compound, symmetry, theory, remark, formation enthalpy [eV/atom], measured
Ga4AsPN2, "P-42m, #111", PBEsol, -, -0.2, -
strontium thiogallate (SrGa2S4), "Cccm, #66", PBEsol, -, -1.2, -
Mn3InN, "Pm-3m, #221", PET-OMat-S (machine-learned potential), -, -0.2, -
rhombohedral Sb2Se3, R-3m, LDA, -, -0.2, "Sb2Se3 (Pnma): formation enthalpy -127.9 kJ/mol (powder, 298.15 K, direct-synthesis block calorimetry)"
TiNi2Al, "Fm-3m, #225", PBEsol, -, -0.6, -
SnSiO4, F-43m, MACE-MPA-0+D3(BJ) (machine-learned potential), -, -2.1, -
Y3ScHg4, Im-3m, r²SCAN+SOC, doubtful: it includes the strain energy of another functional's geometry, -0.6, -
MgZn3Se4, Cm, vdW-DF2, -, -1.0, -
W2Mo2SeTe7, "Pm, #6", LDA, doubtful: it includes the strain energy of another functional's geometry, -0.2, -
TaAsBr, "P-6m2, #187", r2SCAN, doubtful: it includes the strain energy of another functional's geometry, -0.3, -
MoOS, "Cmmm, #65", PBEsol, -, -1.3, -
Sr2IrO4, I4/mmm, LDA, doubtful: it includes the strain energy of another functional's geometry, -2.3, -
TiHfSe2Te2, "Pm, #6", PBE+D3(BJ), -, -1.0, -
LaCo2GeSi, "I4mm, #107", PBE, -, -0.7, -
Nb4AsP3, Pmm2, PBE, doubtful: it includes the strain energy of another functional's geometry, -0.9, -
Zn2Bi, "P6/mmm, #191", PET-OMat-S (machine-learned potential), -, 0.2, -
CaIn2, "P6_3/mmc, #194", MACE-MPA-0 (machine-learned potential), -, -0.4, -
AlBN2, "P3m1, #156", PET-OMat-S+D3(BJ) (machine-learned potential), -, -1.1, -
KScTi2O6, "Amm2, #38", SevenNet-0+D3(BJ) (machine-learned potential), -, -3.0, -
MoSi2C3, P3m1, PET-OMat-S (machine-learned potential), -, 0.1, -
LaIn2Sn, P4/mmm, TPSS, doubtful: it includes the strain energy of another functional's geometry, -0.6, -
Hf5C2N3, "R-3m, #166", PBEsol, -, -1.6, -
Fe5Pt, "P-3m1, #164", PBEsol, doubtful: it includes the strain energy of another functional's geometry, 0.1, -
Na2Fe5Bi, "Cmcm, #63", PBE, -, 0.5, -